{"formula": "orthorhombic CaI2", "sg": "Pnnm, No. 58", "xc": "PW91", "volume [Å³/atom]": 42.0}
{"formula": "TiTaCN", "sg": "Cm", "xc": "PBEsol", "volume [Å³/atom]": 10.2}
{"formula": "Ge3Si5C5Sn3", "sg": "P3m1", "case": "+1% uniaxial strain along [1-100]", "xc": "rev-vdW-DF2", "lattice constant a [Å]": 3.395, "lattice constant c [Å]": 26.62, "density [g/cm³]": 4.872, "mean distance to the nearest neighbour [Å]": 2.085, "shortest distance from C to its first shell of neighbours [Å]": 1.857, "longest distance from C to its first shell of neighbours [Å]": 2.214}
{"formula": "cubic HfO2", "xc": "PBEsol", "volume [Å³/atom]": 10.5, "experimental value": "volume 11.15 Å³/atom (diffraction)"}
{"formula": "trigonal C4Nb3Ta2Ti3", "sg": "P3m1, No. 156", "case": "+3.6% biaxial strain in the (0001) plane", "xc": "r2SCAN", "volume [Å³/atom]": 14.4}
{"formula": "anatase TiO2", "sg": "I41/amd", "xc": "PBE", "density [g/cm³]": 3.773, "mean distance to the nearest neighbour [Å]": 1.949, "lattice constant a [Å]": 3.806, "lattice constant c [Å]": 9.704, "shortest distance from Ti to another atom [Å]": 1.949, "experimental value": "density 3.9 g/cm³ (anatase, theoretical density), a = 3.78, c = 9.51 Å (anatase, 300 K)"}
{"formula": "cubic K2O6SbTa", "sg": "Fm-3m, No. 225", "xc": "PBEsol", "mean electron effective mass [m_e]": 0.36}
{"formula": "matlockite-type BiClO", "case": "-1% uniaxial strain along [001]", "xc": "PBE+D3(BJ)", "volume [Å³/atom]": 18.5, "experimental value": "unstrained BiClO (P4/nmm): volume 18.52 Å³/atom (diffraction)"}
{"formula": "rhombohedral N7Sc4Y3", "sg": "R3m, No. 160", "xc": "TPSS", "remark": "doubtful: it includes the strain energy of another functional's geometry", "formation energy [eV/atom]": -1.89}
{"formula": "monoclinic Ge2P4Si", "sg": "P2_1/m, No. 11", "xc": "PET-OMAD-S (machine-learned potential)", "volume [Å³/atom]": 22.2}
{"formula": "monoclinic MoO6W", "sg": "P2_1/m, No. 11", "case": "-2% uniaxial strain along [001]", "xc": "rev-vdW-DF2", "lattice constant a [Å]": 3.845, "lattice constant b [Å]": 3.745, "lattice constant c [Å]": 13.93, "density [g/cm³]": 6.227, "mean distance to the nearest neighbour [Å]": 1.788, "shortest distance from Mo to its first shell of neighbours [Å]": 1.684}
{"formula": "tetragonal S10Ta3V", "sg": "P4mm, No. 99", "case": "at 2 GPa", "xc": "PBE", "density of states within about 0.4 eV of the Fermi level [states/eV per atom]": 0.480, "spin polarisation near the Fermi level [%]": 13.39}
{"formula": "WMoN2", "sg": "P-3m1", "case": "+1% uniaxial strain along [0001], other dimensions held", "xc": "PBEsol", "density of states within about 0.2 eV of the Fermi level [states/eV per atom]": 0.449, "mean Fermi velocity [10⁵ m/s]": 7.263, "energy relative to the unstrained cell [meV/atom]": 2.391, "uniaxial stress, positive in tension [GPa]": 7.922}
{"formula": "monoclinic Ge5P8Si", "sg": "Pm, No. 6", "xc": "revTPSS", "remark": "doubtful: it includes the strain energy of another functional's geometry", "formation energy [eV/atom]": 0.22}
{"formula": "monoclinic O4SiSn", "sg": "Pc, No. 7", "xc": "GLLB-SC", "calculated band gap [eV]": 6.31}
{"formula": "rhombohedral Mg2O5Zn3", "sg": "R3m, No. 160", "case": "at 6 GPa", "xc": "mBJ", "hole mass (harmonic mean over directions) [m_e]": 1.380}